r²SCAN predicts that Mg2Tl (P-62m) has a volume of 23 Å³ per atom.
r2SCAN, of the electrons alone, at long wavelengths predicts that FeB₂ (iron diboride) (Pnma) has a birefringence of 0.652 and a refractive index of 5.511.
HSEsol gives MgZnS2 (P-4m2) a magnetic moment of 0.0 μB per atom.
r²SCAN predicts that Li₁₁TiAs₅ (Cm) has an electronic permittivity of 8.24, a lowest optical vibration at Γ of 45 cm⁻¹, a highest vibration at Γ, with the longitudinal shift of 488 cm⁻¹ and a mean frequency of the polar vibrations of 65 cm⁻¹.
HSE06 predicts that ordered CuAlTe₁.₅Se₀.₅ (C2) has a computed band gap of 2.0 eV.
r²SCAN predicts that ZnGa2GeN4 (Pmn21) has a largest coupling of a longitudinal thickness vibration of 1.3 %, a largest longitudinal piezoelectric strain coefficient of 2.5 pC/N, a largest longitudinal piezoelectric stress coefficient of 0.71 C/m², a largest transverse coefficient e31,f of a clamped film of 0.59 C/m², a largest longitudinal piezoelectric voltage coefficient of 25.6 mV m/N and a largest harvesting figure e31,f²/ε of 3.7 GPa.
Boltzmann equation in r2SCAN predicts that Ag₃PTe₂S₂ (Pmn2₁) has a mean width of the phonons, as a share of their frequency, in r2SCAN at 300 K of 12.3 %.
r²SCAN predicts that CuScTe₂ (R3m) has a density of 5.72 g/cm³, an energy above competing phases of 1 meV/atom and a cohesive energy of 4.04 eV/atom.
r²SCAN gives Cs5Bi2 (Ibam) a formation energy of -0.5 eV per atom.
r2SCAN+rVV10 predicts that As2Te2S (R-3m) has a volume of 26 Å³ per atom.
HSE06+D3 gives Sb₈Te₉ (R3̄m) (remark: without scattering by electrons) a mean lattice thermal conductivity with one isotope of each element at 300 K by the Boltzmann equation in HSE06 of 1.98 W/(m K).
r2SCAN+rVV10 gives the Zr₃RhO(001) surface (Cmcm) a surface energy of 2.0 J/m².
r2SCAN+rVV10 predicts that the AgSn₄Se₅(100) surface (I4/m) has a work function of 4.6 eV.
r²SCAN predicts that MgAl2S4 (Fd-3m) has a depth of absorption at 30.4 nm by TDDFT of 359.1 nm, a depth of absorption at 58.4 nm by TDDFT of 19.2 nm, a reflectance at 30.4 nm by TDDFT of 0.23 % and a reflectance at 58.4 nm by TDDFT of 10.5 %.
r2SCAN+rVV10 predicts that the Ag₂MgSiS₄(001) surface (I4̄2m) has a surface energy of 0.5 J/m².
r²SCAN predicts that SrV₂O₅ (Pmmn) has a computed band gap of 1.2 eV.
HSE06 predicts that YNiSb (F-43m) has a computed least direct gap of 1.54 eV.
r²SCAN gives Sc₂GeO₅ (Amm2) a hydrostatic piezoelectric coefficient of 2.1 pC/N, a least principal strain coefficient in a field along the polar axis of -0.81 pC/N, a largest piezoelectric shear coefficient of 31.5 pC/N and a largest coupling of a shear thickness vibration of 17.3 %.
r²SCAN gives Ti₃ZnO (Cmcm) a volume of 13 Å³ per atom.
r2SCAN0 gives calcite-type scandium orthoborate a volume of 10 Å³ per atom. Experimentally, ScBO3 (R-3c) has a volume of 9.93 Å³/atom (diffraction).
r2SCAN+U gives LaCr₃(BO₃)₄ (lanthanum chromium borate) (R32) (remark: without LO-TO splitting) a highest zone-center phonon of 1343 cm⁻¹.
r²SCAN predicts that Na₃InO₃ (P2₁/c) has a formation energy of -1.6 eV per atom.
r2SCAN+DMFT at 600 K with J = 0.3 eV and a fixed double counting gives Mn3SnH (Pm-3m) (j: 0.3, double counting: fixed, bands: r2scan, kelvin: 600) a resistivity's change with a tenth of the assumed scattering rate of 24 % and a paramagnet's electronic thermal conductivity at 600 K by DMFT of 14.3 W/(m K).
r²SCAN gives Gd₂Mo₃O₁₂ (gadolinium molybdate) (C2/c) (remark: the magnetic order is undecided) a magnetic moment of 0.8 μB per atom.